CoCuGe2Ni (space group Pm, no. 6), superlattice with 4/4 periodicity / DFT (PBE) / D_calc: 8.250 g cm⁻³ / ⟨dNN⟩: 2.431 Å / a: 6.755 Å / lattice constant b: 3.874 Å / length of lattice vector c: 10.04 Å / angle between the a and c axes of the conventional cell: 90.14 deg
ordered Rb0.5K0.5NbO3 (space group Pma2, no. 28), superlattice with 2/2 periodicity / DFT (PBE) / D_calc: 4.140 g cm⁻³ / ⟨dNN⟩: 2.082 Å / a: 5.444 Å / lattice constant b: 10.87 Å / length of lattice vector c: 5.508 Å / average distance between K and its 12 nearest neighbours: 3.169 Å
CsHfLaO6Zr (space group Amm2, no. 38), superlattice with 2/2 periodicity / DFT (PBE) / D_calc: 7.129 g cm⁻³ / ⟨dNN⟩: 2.211 Å / a: 16.77 Å / lattice constant b: 5.927 Å / length of lattice vector c: 5.978 Å / average distance between Zr and its 6 nearest neighbours: 2.122 Å
ordered Sn0.125Ge0.125Si0.75 (space group P3m1, no. 156), superlattice with 2/2 periodicity / DFT (PBEsol) / D_calc: 3.412 g cm⁻³ / ⟨dNN⟩: 2.391 Å / a: 3.936 Å / length of lattice vector c: 26.11 Å / average distance between Sn and its 4 nearest neighbours: 2.524 Å / average distance between Ge and its 4 nearest neighbours: 2.411 Å
ordered Sn0.5Ge0.5C (space group P-4m2, no. 115) / DFT (PBEsol) / D_calc: 6.468 g cm⁻³ / ⟨dNN⟩: 2.046 Å / a: 3.385 Å / length of lattice vector c: 4.827 Å / average distance between Ge and its 4 nearest neighbours: 2.010 Å
CdMnS2 (space group P3m1, no. 156) / DFT (PBE) / D_calc: 4.003 g cm⁻³ / ⟨dNN⟩: 2.458 Å / a: 4.091 Å / length of lattice vector c: 6.627 Å / average distance between Mn and its 4 nearest neighbours: 2.453 Å
ordered Zr0.5Ti0.5Si0.5Ge0.5 (space group Pm, no. 6) / DFT (r2SCAN) / D_calc: 5.923 g cm⁻³ / ⟨dNN⟩: 2.583 Å / a: 5.218 Å / lattice constant b: 3.763 Å / length of lattice vector c: 6.847 Å / angle between the a and c axes of the conventional cell: 90.23 deg
ordered Mo0.5W0.5SSe (space group P3m1, no. 156), superlattice with 2/2 periodicity / PBE+D3(BJ) / D_calc: 7.500 g cm⁻³ / ⟨dNN⟩: 2.468 Å / a: 3.212 Å / length of lattice vector c: 24.86 Å / average distance between Mo and its 6 nearest neighbours: 2.465 Å / average distance between W and its 6 nearest neighbours: 2.472 Å
Pd3CoS2Te2 (space group P3m1) / DFT (PBE) / D_calc: 7.873 g cm⁻³ / ⟨dNN⟩: 2.583 Å / a: 3.854 Å / length of lattice vector c: 11.44 Å / average distance between S and its 6 nearest neighbours: 2.621 Å
ordered Na0.5Li0.5BiTe2 (space group Pmma, no. 51), superlattice with 2/2 periodicity / DFT (r2SCAN) (remark: doubtful: differences from other cells or methods may come from unequal k-meshes, smearings or other settings) / D_calc: 6.318 g cm⁻³ / ⟨dNN⟩: 3.110 Å / a: 6.273 Å / lattice constant b: 6.269 Å / length of lattice vector c: 12.81 Å / average distance between Na and its 6 nearest neighbours: 3.194 Å
In2AlSb3 (space group P3m1) / DFT (PBE) / D_calc: 5.015 g cm⁻³ / ⟨dNN⟩: 2.781 Å / a: 4.593 Å / length of lattice vector c: 11.27 Å / average distance between Al and its 4 nearest neighbours: 2.754 Å
ordered Ga0.75Al0.25Sb0.5As0.5 (space group Amm2, no. 38), superlattice with 1/1 periodicity / DFT (r2SCAN) / D_calc: 5.059 g cm⁻³ / ⟨dNN⟩: 2.528 Å / a: 4.183 Å / lattice constant b: 8.358 Å / length of lattice vector c: 11.82 Å / average distance between Sb and its 4 nearest neighbours: 2.622 Å
Al2GaSb3 (space group I-4m2, no. 119) / DFT (PBE) / D_calc: 4.484 g cm⁻³ / ⟨dNN⟩: 2.696 Å / a: 4.409 Å / length of lattice vector c: 18.63 Å / average distance between Al and its 4 nearest neighbours: 2.697 Å
ordered Cd0.5Hg0.5As2 (space group P2221, no. 17), superlattice with 2/2 periodicity / DFT (r2SCAN) / D_calc: 6.580 g cm⁻³ / ⟨dNN⟩: 2.539 Å / a: 4.754 Å / lattice constant b: 8.051 Å / length of lattice vector c: 8.081 Å / average distance between Cd and its 4 nearest neighbours: 2.733 Å
AgGaSeS (space group I212121), 1 + 1 superlattice / DFT (PBEsol) / D_calc: 5.271 g cm⁻³ / ⟨dNN⟩: 2.390 Å / a: 5.693 Å / lattice constant b: 5.878 Å / length of lattice vector c: 10.87 Å / average distance between S and its 4 nearest neighbours: 2.408 Å
Li4S4Ti (space group I-42m, no. 121) / DFT (PBE) / D_calc: 1.800 g cm⁻³ / ⟨dNN⟩: 2.367 Å / a: 5.893 Å / length of lattice vector c: 10.83 Å / average distance between Li and its 4 nearest neighbours: 2.507 Å
Co2Ni2PdPt3 (space group Pmm2, no. 25) / DFT (PBE) / D_calc: 14.34 g cm⁻³ / ⟨dNN⟩: 2.606 Å / a: 3.745 Å / lattice constant b: 3.820 Å / length of lattice vector c: 7.503 Å / average distance between Co and its 12 nearest neighbours: 2.668 Å
N6NbTa4V (space group P-6, no. 174), superlattice with 1/1 periodicity / DFT (PBEsol) / D_calc: 12.11 g cm⁻³ / ⟨dNN⟩: 2.058 Å / a: 5.137 Å / length of lattice vector c: 5.707 Å / average distance between Nb and its 6 nearest neighbours: 2.142 Å / average distance between V and its 6 nearest neighbours: 2.105 Å
AgAuCo2Fe4 (space group Pmmm, no. 47), superlattice with 2/2 periodicity / DFT (PBE) / D_calc: 10.10 g cm⁻³ / ⟨dNN⟩: 2.478 Å / a: 2.752 Å / lattice constant b: 3.475 Å / length of lattice vector c: 22.22 Å / average distance between Ag and its 12 nearest neighbours: 2.753 Å
AgLi2Sb (space group F-43m, no. 216) / DFT (r2SCAN) / D_calc: 5.622 g cm⁻³ / ⟨dNN⟩: 2.859 Å / a: 6.602 Å / average distance between Sb and its 8 nearest neighbours: 2.859 Å; vs lab value: a = 6.583 Å (diffraction)
ordered PbSnTe0.5S0.5Se (space group P4/mmm, no. 123), superlattice with 3/3 periodicity / DFT (r2SCAN) / D_calc: 6.903 g cm⁻³ / ⟨dNN⟩: 3.008 Å / a: 4.356 Å / length of lattice vector c: 36.87 Å / average distance between S and its 6 nearest neighbours: 3.036 Å / average distance between Te and its 6 nearest neighbours: 3.121 Å
ordered Ta0.5Nb0.5WMo (space group Amm2, no. 38), superlattice with 1/1 periodicity / DFT (LDA) / D_calc: 14.54 g cm⁻³ / ⟨dNN⟩: 2.703 Å / a: 3.162 Å / lattice constant b: 4.497 Å / length of lattice vector c: 13.39 Å / average distance between Ta and its 8 nearest neighbours: 2.757 Å
ordered Hf1.5Zr1.5CN (space group R3, no. 146), superlattice with 2/2 periodicity / DFT (PBEsol) / D_calc: 10.03 g cm⁻³ / ⟨dNN⟩: 2.254 Å / a: 5.613 Å / length of lattice vector c: 31.35 Å / average distance between Zr and its 4 nearest neighbours: 2.287 Å / average distance between Hf and its 4 nearest neighbours: 2.261 Å
HfSe8Sn3 (space group Cm, no. 8) / PBE+D3(BJ) / D_calc: 6.347 g cm⁻³ / ⟨dNN⟩: 2.706 Å / a: 24.96 Å / lattice constant b: 3.798 Å / length of lattice vector c: 6.659 Å / angle between the a and c axes of the conventional cell: 104.8 deg